1. MnCoZnGe (F-43m): r2SCAN magnetic moment per atom 1.01 Bohr magnetons per atom
2. MoN<sub>2</sub>Cl<sub>4</sub> (I4/m): r²SCAN+U+rVV10 ρ 2.81 g/cc, energy relative to the most stable decomposition products 133 meV atom⁻¹
3. K4PdP2I2 (Cmcm): r²SCAN+rVV10 heat of formation -1.04 eV atom⁻¹
4. Sr<sub>2</sub>CrVO<sub>6</sub> (Fm-3m): r²SCAN+rVV10 net magnetization 0.00 T
5. CoMn2F6 (C2/m): PBE+U V/N 14.1 Å^3/atom
6. ferric selenide (Cc): r2SCAN magnetic energy difference ΔE = E<sub>other</sub> − E<sub>FM</sub> (lowest-energy other order) -511 meV per magnetic atom
7. LuAuSn (F-43m): r2SCAN V/N 24.1 Å^3/atom; vs experiment: volume 23.58 Å³/atom (diffraction)
8. lithium aluminum disulfide (Pna2<sub>1</sub>): G0W0@r²SCAN, before the exciton calculated G0W0 band gap without excitonic effects 6.30 eV